DFT results

- β-tin silicon, uniaxial strain ∥ [110]: +4.5%: MACE-MPA-0 (machine-learned potential) volume per atom 15.5 Å3/atom; vs experimental value: unstrained Si (Fd-3m): volume 20.02 Å³/atom (diffraction)
- Fe (iron) (I4/mmm), -1.5% biaxial strain parallel to (001): r2SCAN volume per atom 11.1 Å3/atom; vs experimental value: unstrained Fe (Im-3m): volume 11.78 Å³/atom (diffraction)
- Na₂Li₂TeSe₃ (P3m1), under an applied pressure of 1.5 GPa: PBE+D3(BJ) volume per atom 21.9 Å3/atom
- Sb₂AsPO₁₀ (C2), uniaxial strain ∥ [001]: -0.75%: PET-OMAD-S (machine-learned potential) volume per atom 13.1 Å3/atom
- Ni2AgSn (Fm-3m): PBE volume per atom 14.8 Å3/atom
- Ga5N2As3 (Imm2), at 12 GPa: PET-MAD-S 1.6 (machine-learned potential) volume per atom 15.8 Å3/atom
- In₄PAs₂Sb (Pmm2), -1.2% biaxial strain parallel to (001): GFN1-xTB (tight binding) volume per atom 28.8 Å3/atom
- Sn₆SiO₈ (P6₃mc), -1.6% biaxial strain parallel to (0001): SevenNet-l3i5 (machine-learned potential) volume per atom 18.7 Å3/atom; vs experimental value: unstrained Sn6SiO8 (P63mc): volume 18.77 Å³/atom (diffraction)
- AlGa₃O₆ (Cm): PBE volume per atom 10.6 Å3/atom
- NaCl-type cesium bromide, -1.5% biaxial strain parallel to (001): PBE volume per atom 49.1 Å3/atom
- GaInAsSb (R3m), +1.5% uniaxial strain along [0001]: SevenNet-0 (machine-learned potential) volume per atom 30.0 Å3/atom
- In₂GaAlO₆ (P6̄m2), uniaxial strain ∥ [0001]: +1.6%: MACE-MPA-0+D3(BJ) (machine-learned potential) volume per atom 11.5 Å3/atom
- BaCaZr2O6 (Cmmm): r2SCAN+D3(BJ) volume per atom 14.0 Å3/atom
- WMoIrPt (Pmm2): PBE volume per atom 15.2 Å3/atom
- hcp Zn (P63/mmc), +1% uniaxial strain along [0001]: PET-OMat-S (machine-learned potential) (remark: doubtful: it relaxed to a cell whose proportions differ from the given one's by over 8%) volume per atom 15.1 Å3/atom; vs experimental value: unstrained Zn (P63/mmc): volume 15.21 Å³/atom (diffraction)
- BaSrTi₂O₆ (BST50) (Fm3̄m): PBEsol volume per atom 12.2 Å3/atom
- RuMo₂Al (Fm3̄m): LDA volume per atom 14.4 Å3/atom
- trigonal tellurium, +2% biaxial strain parallel to (0001): PBE volume per atom 36.0 Å3/atom; vs experimental value: unstrained Te (P3121): volume 33.99 Å³/atom (diffraction)
- InGa₅N₆ (R3), -0.8% biaxial strain parallel to (112̄0): PET-OMat-S (machine-learned potential) volume per atom 12.3 Å3/atom
- Ba₃Si₆N₄O₉ (P3), +1.5% biaxial strain parallel to (0001): PBEsol volume per atom 14.4 Å3/atom
- LiGaO₂ (lithium gallate) (P4/mmm): PBEsol volume per atom 8.5 Å3/atom; vs experimental value: LiGaO2 (Pna21): volume 10.75 Å³/atom (diffraction)
- HfZr₂TaN₄ (P3m1), -1.5% biaxial strain parallel to (0001): PBE volume per atom 11.4 Å3/atom
- GaAl3N4 (P-43m): PBEsol+D3(BJ) volume per atom 10.7 Å3/atom
- MgCdZnO₃ (P3m1), +0.5% biaxial strain parallel to (0001): PBEsol volume per atom 13.2 Å3/atom